With r2SCAN meta-GGA, we obtain for CaNd3ON3 [P4/mmm] (remark: 4f moments left out) a magnetic moment per atom of 0.00 Bohr magnetons per atom.

With HSE06 hybrid DFT, we obtain for RbZnAs [P6_3/mmc] a computed VBM–CBM gap of 1.09 eV.

With HSE06 hybrid DFT, we obtain for La2MnRhO6 [C2/m] a computed min. direct gap of 1.60 eV.

With r2SCAN+rVV10, we obtain for MoO3·H2O [Cc] an E_f of -1.64 eV atom⁻¹. Experimentally, H2MoO4 (phase not stated) has a formation enthalpy of -250 kcal/mol, or -1.549 eV/atom (298 K).

Calculations on KC4N3 [R32] with HSE06+D3 yield a computed VBM–CBM gap of 5.14 eV.

With DFT (PBEsol), we obtain for LiMoO3 [Imm2] an E_f of -2.10 eV atom⁻¹.

With r2SCAN+rVV10, we obtain for AgAsS2 [Cc] a magnetic moment per atom of 0.00 Bohr magnetons per atom.

With r2SCAN meta-GGA, we obtain for Hf2Zr3S3 [P-6m2] an E_f of -1.36 eV atom⁻¹.

Calculations on ordered K0.5Na0.5Bi [P2_1/c] with r2SCAN+rVV10 yield a mean atomic volume of 35.2 A^3/atom.

Calculations on Cs2OsWO8 [I-42m] (gap: own, wavelength: 589, thickness: 500) with r2SCAN with independent particles and r2SCAN's gap, where absorption reaches 1 per μm yield an E(α = 1 μm⁻¹) of 1.23 eV.

Calculations on Li3Lu(BO3)2 [P-3] with r2SCAN, of the electrons alone, at long wavelengths yield a n of 1.694 and a n_max − n_min of 0.052.

Calculations on LiZn2GaO4 [I-42m] with a calculation of effective masses (r2SCAN on HSE06's structure, without spin-orbit coupling) yield a smallest principal effective mass of holes of 1.70 m_0, a m_h* along the heaviest direction of 2.14 m_0, a VB1–VB2 splitting at the VBM of 0.00 eV, a minimum interband spacing to the next-higher band over near-edge electron states of 3.87 eV and a minimum VB1–VB2 splitting over states near the VBM of 0.00 eV.

Calculations on EuSn2Cl6 [P-62m] with r2SCAN+rVV10 yield a theoretical density of 4.62 g cm⁻³, a cohesion energy of 3.64 eV atom⁻¹ and a density of states at the Fermi level of 0.43 per eV per atom.

Calculations on CsScGeCl6 [F-43m] with r2SCAN+rVV10 yield a theoretical density of 2.86 g cm⁻³, an E_hull (compound itself excluded from the hull) of 96 meV atom⁻¹ and a cohesion energy of 3.80 eV atom⁻¹.

With r2SCAN+rVV10, we obtain for SbSBr [Pnma] a mean atomic volume of 26.8 A^3/atom. Experiment gives it a volume of 26.75 Å³/atom (diffraction).

Calculations on LiLaTa2O7 [I-4m2] with DD-r2SCANH with spin-orbit coupling yield a computed VBM–CBM gap of 4.93 eV.

Calculations on Sr2Ge [Fm-3m] with r2SCAN+rVV10 yield a mean atomic volume of 36.8 A^3/atom. In experiments on Sr2Ge (Pnma), the volume is 33.67 Å³/atom (diffraction).

Calculations on BaCuS2 [P4/nmm] with linear response in PBEsol yield a λ of 0.33.

Calculations on Sn2TeBr2 [P-3m1] with r2SCAN+rVV10 yield a theoretical density of 5.27 g cm⁻³ and a cohesion energy of 3.04 eV atom⁻¹.

Calculations on Rb2AgBiF6 [Fm-3m] with r2SCAN+rVV10 yield an E_f of -2.46 eV atom⁻¹.

With HSE06 hybrid DFT, we obtain for LiCuI2 [I-42d] a computed min. direct gap of 3.72 eV.

Calculations on BaZr(PO4)2 [P-3m1] with r2SCAN, of the electrons alone, at long wavelengths yield a n_max − n_min of 0.001 and a n of 1.716.

Calculations on TlAuZrTe3 [Cmc2_1] with r2SCAN meta-GGA yield a high-frequency dielectric constant of 14.30, a lowest optical phonon frequency of 19 cm-1, a wavenumber of the highest vibrational mode at the Brillouin zone center with TO–LO splitting of 209 cm-1, an average Born effective charge of Tl of 2.54 e and a maximum principal refractive index n_max of 4.08.

With r2SCAN meta-GGA, we obtain for Ta3Ni5P4 [Pm] a mean atomic volume of 12.4 A^3/atom.